As measured, SbSI (Pnma) has a band gap of 1.88 eV. Calculations on SbSI (space group Pnma) with HSE06@PBE yield a computed band gap Eg of 2.23 eV. With rev-vdW-DF2, we obtain for an Al substitutional on Sn (Al_Sn) in cotunnite-type SnCl2 (space group Pnma) (25% Al) a total spin moment ms of the cell of 1 Bohr magnetons and a largest local spin magnetic moment μ_spin of 0.240 Bohr magnetons. Calculations on La4ZrSi2O12 (space group R-3) with MACE-MPA-0 (machine-learned potential) yield an enthalpy of formation of -3.32 eV atom⁻¹. Calculations on a (11-20)-oriented surface of CaSiGe (space group R3m) (5.8 Å film) with r2SCAN yield an average nearest-neighbor distance of 2.613 Å, a distance between the top and bottom atomic planes of the slab of 4.393 Å and a closest atom–atom distance of 2.417 Å. Calculations on neutral antisite S on the Br sublattice (S_Br) in demicheleite-(Br) (BiSBr) (24-atom cell) with r2SCAN+D3(BJ) yield a total spin moment ms of the cell of 0.998 Bohr magnetons and a largest local spin magnetic moment μ_spin of 0.493 Bohr magnetons. With vdW-DF, we obtain for a (11-20)-oriented surface of NaInSe2 (space group R-3m) (6.0 Å film) an IP of 4.62 eV. Calculations on YInO3 (space group C2/m) with PBE yield an enthalpy of formation of -2.50 eV atom⁻¹. With PBE, we obtain for Bi substituting for Ge in NaAlGe (space group P4/nmm) (1 in 8) a ΔE_sub of 0.39 eV.